Simulation summary

Task: estimate the revPBE+D3(BJ) result for rock-salt aluminum arsenide in Fm-3m, #225.
Answer: volume per atom 17.4 Å^3/atom
As measured, AlAs (F-43m) has a volume of 22.67 Å³/atom (diffraction).

Task: estimate the PET-OMAD-S (machine-learned potential) result for gamma-Ba4Ta2O9 in P63/m, #176.
Answer: volume per atom 17.5 Å^3/atom
As measured, Ba4Ta2O9 (P63/m) has a volume of 17.83 Å³/atom (diffraction).

Q: What does PBEsol give for mercury cadmium sulfide (HgCdS2) in P63mc, #186?
A: The volume per atom is 25.2 Å^3/atom.

Task: estimate the PET-OMAD-S (machine-learned potential) result for KBiHf2O6 in Amm2.
Answer: volume per atom 14.0 Å^3/atom